DFT results

## Mg₂RbCsI₆ in P6̄m2
PBEsol results
theoretical electronic band gap: 3.04 eV

## γ-CuI in F-43m, -1.5% biaxial strain in the (111) plane
PBEsol results
remark: doubtful
static dielectric constant κ: 7.7
observed: unstrained CuI (F-43m): static permittivity = 6.5 (experimental value quoted from Hanson et al.)